First-principles data

At the DFT (PBEsol) level, ordered Sn₀.₂₅Si₀.₇₅ (Cmcm) (keeping the GeSi₃ lattice) shows an incompressibility of 123 GPa.

According to DFT (PBE), Al₆Se₇ (P2₁/m) has an atomic volume of 21.7 A^3/atom.

According to DFT (PBE), Ca8ZnCuO10 (R-3m) has an electronic density of states near the Fermi level (within about 0.4 eV) of 0.137 states/eV per atom, a spin polarization near EF of -86.82 % and a largest local magnetic moment (spin contribution) of 0.550 μ_B.

According to DFT (PBE), L12 Fe3Ga (Pm-3m) has an electronic density of states near the Fermi level (within about 0.2 eV) of 0.493 states/eV per atom, an average band velocity magnitude at EF of 2.714 10⁵ m/s, a spin polarization near EF of -15.51 % and a largest local magnetic moment (spin contribution) of 2.373 μ_B. In experiments on Fe3Ga (Fm-3m), the ordered moment is 1.7 μB (for Fe).

According to DFT (PBE), HfZrTi2Si4 (Pm) (-1% biaxial strain in the (001) plane) has a theoretical energy band gap of 0.00 eV.

According to DFT (PBEsol), BiAlO3 (R3c) (at 5 GPa) has a C33 of 264.7 GPa, a C44 of 86.34 GPa, a VRH Poisson's ratio of 0.264, a longitudinal wave velocity of the polycrystalline aggregate of 5.729 km s⁻¹, a transverse acoustic velocity vT in polycrystalline form of 3.242 km s⁻¹ and an elastic-constant Debye temperature TD of 487.9 K.

According to rSCAN, a 2D form of PbO (lead monoxide) has an electron affinity (EA) of 1.85 eV.

According to DFT (PBEsol), CsCl-type iron monosilicide (remark: without LO-TO splitting) has a top zone-centre optical mode of 328 cm⁻¹. Experimentally, FeSi (cubic B20, P213) has a highest zone-centre phonon of 436 cm⁻¹ (Raman scattering).

At the Stillinger-Weber (force field) level, 4H-ZnS (P63mc) (+1.6% biaxial strain in the (0001) plane, other dimensions held) shows a strain energy per atom of 4.894 meV atom⁻¹ and a mean in-plane stress σ∥ (positive = tensile) of 2.393 GPa.

At the PET-OMat-S (machine-learned potential) level, ordered Mg₀.₅Zn₀.₅Ni (Fm3̄m) shows a C11 of 115.0 GPa, a C12 of 116.6 GPa and a C44 of 86.62 GPa.

At the CHGNet 0.3.0 (machine-learned potential) level, CaCu5-type LaCo₅ (-1% (0001) biaxial strain) shows an atomic volume of 14.4 A^3/atom. As measured, unstrained LaCo5 (P6/mmm) has a volume of 14.96 Å³/atom (diffraction).

At the PBE+D4 level, In2Ga5P2Sb5 (Cm) shows an atomic volume of 27.7 A^3/atom.